Calculated properties

F5K2Ni (C2/m, No. 12) by DFT (r2SCAN) → largest spin moment on one atom 2.160 μB
CrLi2Na3O4 (Pmn21, No. 31) by PBE+U → largest spin moment on one atom 2.870 μB
La3Ni20P6 (Fm-3m) by DFT-PBE → largest spin moment on one atom 0.000 μB
CoFe (Pm-3m) by DFT-PBEsol → largest spin moment on one atom 2.683 μB; vs measured: ordered moment 3.05 μB (ordered CsCl type, for Fe, approximate)
LiSrVF6 (P-31c) by DFT (r2SCAN) → largest spin moment on one atom 1.850 μB
BaLuMn2O6 (Cmmm) by DFT (r2SCAN) → largest spin moment on one atom 3.400 μB
FeNiO8W2 (C2/m, No. 12) by PBE+U → largest spin moment on one atom 3.750 μB
H3MnNa (Pm-3m, No. 221), +1.5% (111) biaxial strain, out-of-plane dimension fixed by DFT-PBEsol (remark: not the ground state) → largest spin moment on one atom 3.802 μB, energy relative to the unstrained cell 1.472 meV/atom, mean in-plane stress, positive in tension 1.748 GPa
AgCu3F12Mn2 (Cmmm, No. 65) by PBE+U → largest spin moment on one atom 4.510 μB
hexagonal Gd2O2S (P-3m1) by DFT (r2SCAN) → largest spin moment on one atom 6.752 μB; vs measured: ordered moment 6.78 μB (powder, for Gd, 1.8 K, magnetisation plateau above 12 T)
BGd6Tl23 (Fm-3m, No. 225) by PBE+U → largest spin moment on one atom 7.030 μB
GdZnTl (P63/mmc), +1.6% biaxial strain in the (0001) plane by DFT-PBEsol → largest spin moment on one atom 6.897 μB, mean in-plane stress, positive in tension 2.090 GPa
KNi4Sn2 (I4/mcm, No. 140) by DFT-PBE → largest spin moment on one atom 0.000 μB
O3-NaCrO2 (R-3m), on the lattice of NaMoO2 by DFT (LDA) → largest spin moment on one atom 2.724 μB
pyrophanite (manganese(II) titanate) (R-3, No. 148) by MS2 → largest spin moment on one atom 4.425 μB; vs measured: ordered moment 4.55 μB (I, for Mn, neutron diffraction)
Sr3Co2O5Cl2 (I4/mmm), -1.5% uniaxial strain along [110] by DFT (r2SCAN) (remark: doubtful) → largest spin moment on one atom 2.676 μB